Simulation summary

BP (space group #194) by GFN1-xTB (tight binding) => calculated electronic band gap 0.24 eV; vs observed: BP (F-43m): band gap 2.0 eV (300 K)
O₆RuSr₂Zr (space group #87), -3% biaxial strain in the (001) plane by r2SCAN+rVV10 => calculated electronic band gap 0.00 eV
Se₄SnV (space group #7) by SCAN => calculated electronic band gap 0.00 eV
1T-HfSe₂, -1.6% biaxial strain in the (0001) plane by rVV10 (remark: doubtful: the gap is so narrow that the bands may be crossed or inverted) => calculated electronic band gap 0.07 eV; vs observed: HfSe2 (P-3m1): band gap 1.13 eV (n-type)
lonsdaleite (C) (space group #194), +1.6% biaxial strain in the (0001) plane by GW (G₀W₀@PBE) => calculated electronic band gap 4.67 eV; vs observed: unstrained C (diamond, Fd-3m): band gap 5.4 eV (0 K)
BaO₄Se (space group #216), at 7.5 GPa by GGA-PBEsol => calculated electronic band gap 3.48 eV
Al4PSb3 (space group P-4m2) by GLLB-SC => calculated electronic band gap 1.58 eV
O₃SnZn (space group #161), +3% biaxial strain in the (0001) plane, other dimensions held by HSE06@PBE => calculated electronic band gap 2.21 eV; vs observed: unstrained O3SnZn (R3c): band gap 3.4 eV
GePb₂SSe₂ (space group #71) by AM05 => calculated electronic band gap 0.17 eV
ClCu, 2D slab by HSE => calculated electronic band gap 3.27 eV
wurtzite MgS, -0.8% biaxial strain in the (0001) plane by GW (G₀W₀@PBE) => calculated electronic band gap 5.21 eV
MoTe₄W (space group #187), -1.5% biaxial strain in the (0001) plane by DFT-LDA => calculated electronic band gap 0.58 eV
I₆Na₂PbSn (space group #123) by GGA-PBE => calculated electronic band gap 0.57 eV
SnSi4C5 (space group P3m1), -3% uniaxial strain along [1-100], other dimensions held by HSE => calculated electronic band gap 1.12 eV
GaIn₃O₆ (space group #146), -2.4% biaxial strain in the (0001) plane, other dimensions held by HSE => calculated electronic band gap 3.46 eV
half-Heusler ScAuSn (space group F-43m) by GW (G₀W₀@PBEsol) => calculated electronic band gap 0.16 eV
Fe₂GeMn (space group #166), +3% biaxial strain in the (0001) plane by GGA-PBE (remark: doubtful) => calculated electronic band gap 0.00 eV
O₅Ta₂ (space group #25), -1.6% uniaxial strain along [010] by GGA-PBEsol => calculated electronic band gap 1.91 eV; vs observed: unstrained O5Ta2 (phase not stated): band gap 4.2 eV (300 K)
cubic perovskite CsCdBr3 (space group Pm-3m) by GGA-PBEsol => calculated electronic band gap 0.68 eV; vs observed: CsCdBr3 (P63/mmc): optical gap 4.1 eV (experimental value quoted from earlier work)
GaBN2 (space group Pmm2), at 3 GPa by r2SCAN+rVV10 => calculated electronic band gap 2.76 eV
STe₅Zn₆ (space group #8), +1% biaxial strain in the (010) plane by DFT-LDA => calculated electronic band gap 0.53 eV
AuNiSn₈ (space group #21), -2.4% biaxial strain in the (100) plane by GGA-PBE => calculated electronic band gap 0.00 eV
AlSe₃Y (space group #155), -3% biaxial strain in the (0001) plane by GGA-PBEsol => calculated electronic band gap 0.97 eV
S₄Se₂Sn₂Ti (space group #164), -1.6% biaxial strain in the (0001) plane by DFT-LDA => calculated electronic band gap 0.00 eV